DFT results

compound & symmetry & method & mean atomic volume [A^3/atom] & measured \\
\hline
A15 V₃Pd & Pm3̄n, #223 & SevenNet-0 (machine-learned potential) & 14.0 & volume = 14.07 Å³/atom (diffraction) \\